Computed values

HSE06 run on Pb3Mg2S3Se2 [#166], -2% biaxial strain parallel to (10-10) finished: calculated minimum direct band gap = 1.257 eV, E_strain = 6.363 meV/atom, ⟨σ∥⟩ (tension positive) = -2.157 GPa
LDA run on Pt2RhRu [#123] finished: calculated band-gap energy = 0.0 eV
HSE06 run on BaCuPF [P4/nmm] finished: calculated band-gap energy = 0.0 eV
HSE06 run on ordered InAs0.25P0.75 [#221], +1% [110] uniaxial strain finished: calculated band-gap energy = 0.0 eV
MACE-MPA-0 (machine-learned potential) run on V5Ta [#65] finished: bulk modulus B = 175 GPa
GW (G0W0@HSE06) run on CsInTe2 [I-4m2] finished: calculated band-gap energy = 2.0 eV [measured: CsInTe2 (I4/mcm): band gap = 2.16 eV]
r2SCAN run on KAg3ZrSe4 [P-43m], +0.8% uniaxial strain along [110] (remark: without LO-TO splitting) finished: top zone-centre optical mode = 283 1/cm
HSE06+BSE run on LuInB2O6 [R-3] finished: refractive index n at 589 nm with electron-hole interaction = 1.922
HSE06 run on Zr4PdPt3Ge4 [P-43m] finished: formation enthalpy = -1.1 eV/atom
PBEsol run on NaSnP [R3m] finished: lowest zone-center optical phonon frequency (negative if imaginary) = 97.36 1/cm
PBEsol run on RuW [#51] (remark: without LO-TO splitting) finished: top zone-centre optical mode = 215 1/cm
HSE12 run on BiLi2Rb4Sb [#38], -3% [001] uniaxial strain finished: calculated band-gap energy = 1.3 eV
HSE06 run on AlGaBAs3 [#44] finished: calculated minimum direct band gap = 1.401 eV
rMS-RPBEl run on AuAs [P-3m1], on the lattice of PtAs finished: density of electronic states g(E) within roughly 0.2 eV on either side of the Fermi level = 0.354 states/eV per atom, average electron speed at the Fermi level = 8.875 10⁵ m/s
PBEsol run on CuV5 [#65] finished: formation enthalpy = 0.1 eV/atom
r2SCAN run on YTeBr [#129] finished: lowest zone-center optical phonon frequency (negative if imaginary) = 69.18 1/cm, isotropic average of the lattice thermal conductivity tensor at 300 K = 1.757 W/(m K), lattice thermal conductivity perpendicular to the c axis at 300 K = 1.936 W/(m K), lattice thermal conductivity (κxx + κyy + κzz)/3 at 300 K with one isotope per element = 1.764 W/(m K)
HSE06 run on Zr2CO [#123] finished: density of electronic states g(E) within roughly 0.4 eV on either side of the Fermi level = 0.307 states/eV per atom, highest Gamma-point phonon wavenumber of the calculated cell = 561.0 1/cm
PBEsol run on beryllia (BeO) [#223], at 10 gigapascals (remark: without LO-TO splitting) finished: top zone-centre optical mode = 1087 1/cm [measured: BeO (bromellite, P63mc) at ambient pressure: highest zone-centre phonon = 1097 cm⁻¹ (Raman)]
r2SCAN+SOC run on Pb5SrS6 [#12] finished: hole effective mass mh* harmonically averaged over directions = 0.279 m_e
r2SCAN run on ZrMgNa2S4 [#10] finished: electron effective mass m* = 0.59 m_e
r2SCAN run on platinum monoboride (PtB) [#141], fixed NiB cell finished: density of electronic states g(E) within roughly 0.2 eV on either side of the Fermi level = 0.261 states/eV per atom
r2SCAN run on Ag2CaS2 [#164] finished: cell parameter a = 4.175 Å, unit-cell edge length c = 6.863 Å, mass per unit volume = 5.128 g cm⁻³, mean NN distance = 2.683 Å, average distance from Ca to its 6 nearest neighbors = 2.861 Å
optB86b-vdW run on L12 Mn3Ge, +2% biaxial strain parallel to (001) finished: density of electronic states g(E) within roughly 0.2 eV on either side of the Fermi level = 1.152 states/eV per atom, average electron speed at the Fermi level = 1.895 10⁵ m/s, spin polarisation in the vicinity of the Fermi level = 49.29 %, maximum local spin moment = 1.711 μ_B, E_strain = 1.814 meV/atom, ⟨σ∥⟩ (tension positive) = 1.008 GPa [measured: unstrained Mn3Ge (Pm-3m): ordered moment = 0.87 μB (powder, for Mn, saturation magnetisation per Mn)]
r2SCAN run on RbCsHCl [#160], -0.8% biaxial strain parallel to (0001) finished: mean atomic volume = 35 Å³/atom